Computed values

With DFT (LDA), we obtain for GaMo<sub>2</sub> (I4/mmm, #139) a mean atomic volume of 14.7 Å^3/atom.
With DFT-PBEsol, we obtain for Mg3 S1 Se1 Te1 (Imm2, No. 44) a mean atomic volume of 27.0 Å^3/atom.
Calculations on PtPbZrS<sub>6</sub> (P3m1, #156) with r2SCAN+rVV10+SOC yield a mean atomic volume of 21.8 Å^3/atom.
Calculations on Y4InAl (P-6m2) with DFT-r2SCAN yield a mean atomic volume of 27.6 Å^3/atom.
With BLYP, we obtain for Mo2InC (P-6m2) a mean atomic volume of 15.3 Å^3/atom.
With DFT-HSE06, we obtain for Al<sub>4</sub>NiSi (P4/mmm, #123) a mean atomic volume of 16.3 Å^3/atom.
With DFT-HSE06, we obtain for CaMnC2O6 (R-3) a mean atomic volume of 11.3 Å^3/atom.
Calculations on Al2Ga2P2AsSb (Pmm2) with DFT-r2SCAN yield a mean atomic volume of 23.0 Å^3/atom.
With DFT-PBEsol, we obtain for RhZr (Pnma, #62) a mean atomic volume of 17.6 Å^3/atom. As measured, RhZr (Pnma) has a volume of 19.66 Å³/atom (diffraction).
Calculations on Pb<sub>3</sub>SnHg<sub>4</sub>S<sub>4</sub> (P3m1, #156) with DFT-r2SCAN yield a mean atomic volume of 28.7 Å^3/atom.
Calculations on ZnPd<sub>5</sub>Nb (P4/mmm, #123) with DFT-HSE06 yield a mean atomic volume of 15.6 Å^3/atom.
With N12, we obtain for ZnNaRbO<sub>2</sub> (I4mm, #107) a mean atomic volume of 19.8 Å^3/atom.
With vdW-DF3-opt1, we obtain for Y2Ru2Ga (Immm) a mean atomic volume of 19.5 Å^3/atom.
With AM05, we obtain for Au<sub>2</sub>AsPSe<sub>8</sub> (C2, #5) a mean atomic volume of 27.1 Å^3/atom.
Calculations on potassium nitrite (KNO<sub>2</sub>) (C2, #5) with SevenNet-0+D3(BJ) (machine-learned potential) yield a mean atomic volume of 18.8 Å^3/atom. In experiments on KNO2 (Cm), the volume is 18.41 Å³/atom (diffraction).
With DFT-r2SCAN, we obtain for Al<sub>2</sub>In<sub>4</sub>AsPSb<sub>4</sub> (C2, #5) a mean atomic volume of 30.2 Å^3/atom.
Calculations on IrRh (R-3m) with DFT-PBEsol yield a mean atomic volume of 13.8 Å^3/atom.
Calculations on B1 potassium fluoride (-1.6% (111) biaxial strain) with DFT-r2SCAN yield a mean atomic volume of 18.5 Å^3/atom. In experiments on unstrained KF (Fm-3m), the volume is 19.11 Å³/atom (diffraction).
With r2SCAN+rVV10, we obtain for CoIrRuNb (Pmmm, #47) a mean atomic volume of 13.6 Å^3/atom.
With LAK, we obtain for SnBePAs (Cc, #9) a mean atomic volume of 21.7 Å^3/atom.
Calculations on GaCdCuS<sub>3</sub> (Cm, #8) (+1.5% (001) biaxial strain) with PET-OMAD-S (machine-learned potential) yield a mean atomic volume of 20.5 Å^3/atom.
Calculations on AlZnNi<sub>3</sub>Sr (P2/m, #10) with BLYP yield a mean atomic volume of 16.6 Å^3/atom.
Calculations on Pt<sub>5</sub>Rh (Cmmm, #65) (+1.5% (010) biaxial strain) with MACE-MPA-0 (machine-learned potential) yield a mean atomic volume of 15.6 Å^3/atom.
Calculations on Sn<sub>3</sub>STe<sub>2</sub>Se<sub>3</sub> (P1, #1) with HSE06+D3(BJ) yield a mean atomic volume of 26.1 Å^3/atom.
Calculations on AgRbTe (P-6m2, #187) with rSCAN yield a mean atomic volume of 34.8 Å^3/atom.
With DFT-r2SCAN, we obtain for titanium orthosilicate (TiSiO<sub>4</sub>) (Cmmm, #65) (P = 5 GPa) a mean atomic volume of 8.9 Å^3/atom.
Calculations on AlCo<sub>4</sub>Nb (F-43m, #216) (-0.75% [001] uniaxial strain) with DFT-r2SCAN yield a mean atomic volume of 11.8 Å^3/atom.
Calculations on Ni<sub>2</sub>TiHfGe<sub>2</sub> (R3m, #160) with HISS yield a mean atomic volume of 15.4 Å^3/atom.
With PET-MAD-S 1.6 (machine-learned potential), we obtain for RhAuCu4 (F-43m) a mean atomic volume of 12.8 Å^3/atom.
With PBEsol+D3, we obtain for Cd<sub>2</sub>SeS (P-4m2, #115) (m/n superlattice, m = 4, n = 4) a mean atomic volume of 26.1 Å^3/atom.
Calculations on Mo<sub>3</sub>Nb<sub>3</sub>Ge<sub>2</sub>Si (P-62m, #189) with DFT (LDA) yield a mean atomic volume of 15.3 Å^3/atom.
Calculations on HfTi (P4/mmm, #123) with DFT-r2SCAN yield a mean atomic volume of 19.7 Å^3/atom.